Calculated properties

YAgMg (P31m), V<sub>Mg</sub> (q = 0) center (9-fold site), 27-atom simulation cell, with respect to the elemental phases | r2SCAN+D3(BJ)-ATM (remark: doubtful: it includes the strain energy of another functional's geometry) | formation energy E<sub>f</sub> 0.71 eV
Si5CGe4 (Imm2), (100) surface, 7.5 Å film | r2SCAN | CBM depth below vacuum 4.87 eV
MoRu<sub>2</sub>Ir<sub>2</sub>Al<sub>4</sub> (P3m1), V<sub>Al</sub> (q = 0) center (next to 6 Al and 4 Ir), 36-atom simulation cell, with respect to the elemental phases | rev-vdW-DF2 (remark: doubtful: it includes the strain energy of another functional's geometry) | formation energy E<sub>f</sub> 1.18 eV
ordered Hf<sub>0.5</sub>Zr<sub>0.5</sub>O<sub>2</sub> (P2<sub>1</sub>/c), (001) slab, film 10.7 angstroms in thickness | PBEsol | calculated energy band gap 3.60 eV
Sc<sub>3</sub>V<sub>3</sub>Tl<sub>2</sub>C<sub>2</sub> (P-4m2) | MACE-MPA-0 (machine-learned potential) | bulk elastic modulus 106 GPa
beta-Si<sub>3</sub>N<sub>4</sub>, (0001) slab, film 7.3 angstroms in thickness | r2SCAN | CBM depth below vacuum 3.55 eV [measured: Si3N4 (amorphous): electron affinity 2 eV]
InGaSbAs (P3m1), (11-20) surface, 8.7 Å film | PBE | E<sub>vac</sub> − E<sub>VBM</sub> 4.91 eV
C, N<sub>C</sub> center in a sheet, in-plane strain ε<sub>xx</sub> = ε<sub>yy</sub> = +1.5%, 3.12% N | PBEsol | work function φ 3.65 eV
ordered Mg<sub>0.8</sub>Zn<sub>0.2</sub>O (C2/m), (100) slab, film 12.9 angstroms in thickness | PBEsol | CBM depth below vacuum 4.04 eV
Si4Ge3C (P-43m), Al substituting for Si, 25% Al | PBE | N(E) within ~0.4 eV of E<sub>F</sub> 0.281 states/eV per atom
TaNbN (P4/nmm), neutral N interstitial, 24-atom cell, from the pure elements | PBE | formation energy E<sub>f</sub> -2.01 eV
RuTeSe (P213) | PBE | highest Γ-point phonon frequency of the simulation cell 244.0 cm⁻¹ | mixing enthalpy with respect to Pa-3 RuTe<sub>2</sub> and Pa-3 RuSe<sub>2</sub> 9.880 meV/atom
ReSTe (F-43m), (001) surface, 10.0 Å film | PET-MAD-S 1.6 (machine-learned potential) | surface formation energy 0.59 J/m²
ordered MoS<sub>0.25</sub>Se<sub>1.75</sub> (Cm), isolated sheet, 2L | r2SCAN+D3(BJ) | cleavage energy E<sub>cl</sub> 0.45 J/m²
La2O3 (P6/mmm), neutral O vacancy, under +2% of biaxial strain in the (0001) plane, 30-atom cell | PBE+D3(BJ) (remark: doubtful: the moment doesn't fit the electron count, so bands are partly filled on this k-mesh) | total spin magnetic moment of the cell 0.943 μ_B | largest single-site spin moment (m<sub>max</sub>) 0.221 μ_B
Sr2GaVO6 (Fm-3m), Cl substituting for O, 1 in 24 | PBE | calculated largest E<sub>g</sub> near the Fermi energy 1.070 eV | calculated ε(lowest unoccupied) − ε(highest occupied) 0.064 eV
ordered Ga<sub>0.5</sub>Al<sub>0.5</sub>P<sub>0.375</sub>As<sub>0.625</sub> (Pm), Sn<sub>Ga</sub> center (site 4 of 4), site fraction 1/8 | PBE | calculated ε(lowest unoccupied) − ε(highest occupied) 0.000 eV
niccolite (NiAs) | vdW-DF-cx (remark: doubtful: it includes the strain energy of another functional's geometry) | E<sub>f</sub> -0.30 eV/atom [measured: formation enthalpy -72 kJ/mol (hexagonal, 298 K)]
ordered Ga<sub>0.5</sub>Al<sub>0.5</sub>BN<sub>2</sub> (P3m1), (11-20) slab, film 4.3 angstroms in thickness | PBEsol | surface formation energy 1.38 J/m²
Ga<sub>2</sub>CO (P3m1), (11-20) slab, film 6.6 angstroms in thickness | WC | CBM depth below vacuum 5.19 eV
3R-WS2 (R3m), sheet, 1 layer | HSE06@PBE | calculated energy band gap 2.42 eV [measured: WS2 (R3m): optical gap 2.0 eV (nanostructure, 1 layer, 295 K, photoluminescence)]
NaTlO<sub>2</sub> (R-3m), V<sub>O</sub> (q = 0) center, cell size N<sub>atoms</sub> = 28 | PBEsol | calculated largest E<sub>g</sub> near the Fermi energy 0.547 eV | calculated ε(lowest unoccupied) − ε(highest occupied) 0.547 eV
Zr<sub>4</sub>TiCN<sub>4</sub> (Immm), O<sub>N</sub> center (next to 2 Ti and 4 Zr), 25% O doping | r2SCAN | N(E) within ~0.4 eV of E<sub>F</sub> 0.399 states/eV per atom
Ti<sub>2</sub>N<sub>2</sub>O (Cmc2<sub>1</sub>), (010) slab, film 12.0 angstroms in thickness | PBEsol | E<sub>vac</sub> − E<sub>VBM</sub> 4.66 eV
FeCoNi (C2/m) | MEAM (force field) | minimum optical phonon frequency ω<sub>min</sub> at the Γ point (imaginary modes negative) 117.7 cm⁻¹
Al<sub>2</sub>Se<sub>3</sub> (Cc), (010) slab, film 13.4 angstroms in thickness | LDA | CBM depth below vacuum 4.44 eV
Al<sub>3</sub>Sn (I4/mmm), V<sub>Sn</sub> (q = 0) center, 32-atom supercell, Al-rich conditions | PBE (remark: doubtful: it includes the strain energy of another functional's geometry) | formation energy E<sub>f</sub> 0.13 eV
HfNbC2 (P-6m2) | SevenNet-l3i5 (machine-learned potential) | polycrystalline shear modulus in the Voigt-Reuss-Hill approximation 138.6 GPa | polycrystalline Young's modulus (Hill) 358.7 GPa | stiffness matrix element C11 452.0 GPa | stiffness matrix element C12 202.0 GPa | stiffness matrix element C13 194.4 GPa | stiffness matrix element C33 525.7 GPa
In<sub>2</sub>Al<sub>5</sub> (R-3m), (11-20) slab, film 4.6 angstroms in thickness | optB88-vdW (remark: doubtful: it includes the strain energy of another functional's geometry) | surface formation energy 0.65 J/m²
Co3NiSi8 (Pm-3m), Cu substituting for Co, 1 in 6 | PBEsol | N(E) within ~0.4 eV of E<sub>F</sub> 0.200 states/eV per atom
Al3P2As (P3m1), (11-20) surface, 3.9 Å film | PBEsol | CBM depth below vacuum 3.84 eV
ordered SnS<sub>1.5</sub>Se<sub>0.5</sub> (Ima2) | PBE | calculated largest E<sub>g</sub> near the Fermi energy 0.823 eV | calculated ε(lowest unoccupied) − ε(highest occupied) 0.823 eV